monoclinic Co2Ti2SiGe (space group #11), SL with (m, n) = (2, 2); r²SCAN; calculated density 6.602 g/cm^3; average nearest-neighbor distance 2.398 Å; unit-cell parameter a 6.149 Å; b-axis lattice constant 3.728 Å; length of lattice vector c 6.898 Å; cell angle beta (conventional cell) 90.47 °
tetragonal VGd2AsO8 (space group #119), SL with (m, n) = (1, 1); GGA-PBEsol; calculated density 5.824 g/cm^3; average nearest-neighbor distance 1.808 Å; unit-cell parameter a 7.163 Å; length of lattice vector c 6.316 Å; V–neighbour distance averaged over the 4 closest atoms 1.708 Å; As–neighbour distance averaged over the 4 closest atoms 1.699 Å
HfZrTi2Ge8 (space group Pmm2), 1 + 1 superlattice; r²SCAN; calculated density 7.684 g/cm^3; average nearest-neighbor distance 2.638 Å; unit-cell parameter a 3.718 Å; b-axis lattice constant 3.728 Å; length of lattice vector c 14.76 Å; Hf–neighbour distance averaged over the 10 closest atoms 2.866 Å
SmInTeSe (space group R3m), 1 + 1 superlattice; GGA-PBEsol; calculated density 6.534 g/cm^3; average nearest-neighbor distance 3.047 Å; unit-cell parameter a 4.315 Å; length of lattice vector c 22.30 Å; Te–neighbour distance averaged over the 6 closest atoms 3.173 Å; Se–neighbour distance averaged over the 6 closest atoms 3.052 Å
tetragonal RuPtBaGe2 (space group #119); r²SCAN; calculated density 8.884 g/cm^3; average nearest-neighbor distance 2.661 Å; unit-cell parameter a 4.201 Å; length of lattice vector c 12.26 Å; Pt–neighbour distance averaged over the 4 closest atoms 2.460 Å
trigonal Sn2Ni3Cu3 (space group #164), SL with (m, n) = (2, 2); r²SCAN; calculated density 9.460 g/cm^3; average nearest-neighbor distance 2.564 Å; unit-cell parameter a 5.353 Å; length of lattice vector c 8.545 Å; Ni–neighbour distance averaged over the 12 closest atoms 2.638 Å; Cu–neighbour distance averaged over the 12 closest atoms 2.662 Å
Sc2IrNi (space group Fm-3m); GGA-PBEsol; calculated density 8.951 g/cm^3; average nearest-neighbor distance 2.738 Å; unit-cell parameter a 6.324 Å; Ni–neighbour distance averaged over the 8 closest atoms 2.738 Å
cubic Ba3GeO (space group #221); r²SCAN; calculated density 5.369 g/cm^3; average nearest-neighbor distance 2.907 Å; unit-cell parameter a 5.370 Å; Ge–neighbour distance averaged over the 12 closest atoms 3.797 Å
monoclinic TiZrHf2N2 (space group #10), SL with (m, n) = (2, 2); r²SCAN; calculated density 9.660 g/cm^3; average nearest-neighbor distance 2.217 Å; unit-cell parameter a 5.526 Å; b-axis lattice constant 3.190 Å; length of lattice vector c 10.22 Å; cell angle beta (conventional cell) 90.15 °
tetragonal AgTi4 (space group #139); r²SCAN; calculated density 5.784 g/cm^3; average nearest-neighbor distance 2.851 Å; unit-cell parameter a 2.911 Å; length of lattice vector c 20.29 Å; Ti–neighbour distance averaged over the 12 closest atoms 2.893 Å
rhombohedral ZnAsP (space group #160); GGA-PBEsol; calculated density 5.538 g/cm^3; average nearest-neighbor distance 2.502 Å; unit-cell parameter a 3.437 Å; length of lattice vector c 15.06 Å; Zn–neighbour distance averaged over the 12 closest atoms 3.047 Å
CaCe3S4 (space group Cmmm); GGA-PBEsol; calculated density 5.513 g/cm^3; average nearest-neighbor distance 2.796 Å; unit-cell parameter a 7.970 Å; b-axis lattice constant 11.24 Å; length of lattice vector c 3.958 Å; S–neighbour distance averaged over the 6 closest atoms 2.809 Å
orthorhombic Mn4TiTaB2 (space group #38), SL with (m, n) = (1, 1); GGA-PBEsol; calculated density 9.276 g/cm^3; average nearest-neighbor distance 2.157 Å; unit-cell parameter a 6.598 Å; b-axis lattice constant 2.924 Å; length of lattice vector c 8.725 Å; Ta–neighbour distance averaged over the 15 closest atoms 2.671 Å
monoclinic SnPb3Te4 (space group #12); HSE; calculated density 7.650 g/cm^3; average nearest-neighbor distance 3.213 Å; unit-cell parameter a 15.19 Å; b-axis lattice constant 4.576 Å; length of lattice vector c 7.933 Å; cell angle beta (conventional cell) 100.1 °
monoclinic ZnAlY6Mg4 (space group #10), SL with (m, n) = (1, 1); r²SCAN; calculated density 3.865 g/cm^3; average nearest-neighbor distance 3.188 Å; unit-cell parameter a 6.466 Å; b-axis lattice constant 5.264 Å; length of lattice vector c 9.125 Å; cell angle beta (conventional cell) 90.02 °
trigonal Cu2SnIn (space group #164), SL with (m, n) = (4, 4); r²SCAN; calculated density 8.088 g/cm^3; average nearest-neighbor distance 2.597 Å; unit-cell parameter a 4.121 Å; length of lattice vector c 20.14 Å; Sn–neighbour distance averaged over the 6 closest atoms 2.691 Å; In–neighbour distance averaged over the 6 closest atoms 2.692 Å
Hg5ZnSeSTe4 (space group P3m1), 2 + 2 superlattice; r²SCAN; calculated density 7.368 g/cm^3; average nearest-neighbor distance 2.677 Å; unit-cell parameter a 4.479 Å; length of lattice vector c 43.85 Å; average S nearest-neighbor distance 2.434 Å; average Se nearest-neighbor distance 2.552 Å
orthorhombic In2S (space group #63); GGA-PBEsol; calculated density 6.061 g/cm^3; average nearest-neighbor distance 2.744 Å; unit-cell parameter a 3.897 Å; b-axis lattice constant 12.57 Å; length of lattice vector c 5.852 Å; S–neighbour distance averaged over the 6 closest atoms 2.811 Å [lab value: In2S (phase not stated): density 5.87 g/cm³]
Ba2Co3Rh3Pb4 (space group P6/mmm), 1 + 1 superlattice; GGA-PBEsol; calculated density 10.65 g/cm^3; average nearest-neighbor distance 2.767 Å; unit-cell parameter a 5.924 Å; length of lattice vector c 8.151 Å; Rh–neighbour distance averaged over the 8 closest atoms 2.843 Å; Co–neighbour distance averaged over the 8 closest atoms 2.780 Å
trigonal ordered Mg0.5Zn0.5O (space group #156), SL with (m, n) = (3, 3); HSE; calculated density 4.253 g/cm^3; average nearest-neighbor distance 1.974 Å; unit-cell parameter a 3.264 Å; length of lattice vector c 15.45 Å; Zn–neighbour distance averaged over the 4 closest atoms 1.983 Å; Mg–neighbour distance averaged over the 4 closest atoms 1.972 Å
monoclinic Ni6VTa (space group #11), SL with (m, n) = (2, 2); r²SCAN; calculated density 10.56 g/cm^3; average nearest-neighbor distance 2.472 Å; unit-cell parameter a 4.427 Å; b-axis lattice constant 5.003 Å; length of lattice vector c 8.296 Å; cell angle beta (conventional cell) 90.02 °
orthorhombic Al4PtNi (space group #59), SL with (m, n) = (2, 2); r²SCAN; calculated density 6.248 g/cm^3; average nearest-neighbor distance 2.451 Å; unit-cell parameter a 4.076 Å; b-axis lattice constant 5.778 Å; length of lattice vector c 8.163 Å; Pt–neighbour distance averaged over the 8 closest atoms 2.547 Å
tetragonal Mn2C (space group #140); GGA-PBEsol; calculated density 8.141 g/cm^3; average nearest-neighbor distance 2.068 Å; unit-cell parameter a 4.727 Å; length of lattice vector c 4.451 Å; C–neighbour distance averaged over the 10 closest atoms 2.100 Å
SrZnPF (space group P4/nmm); HSE; calculated density 4.577 g/cm^3; average nearest-neighbor distance 2.482 Å; unit-cell parameter a 4.034 Å; length of lattice vector c 9.053 Å; Zn–neighbour distance averaged over the 4 closest atoms 2.488 Å [lab value: a = 4.032, c = 9.011 Å (diffraction)]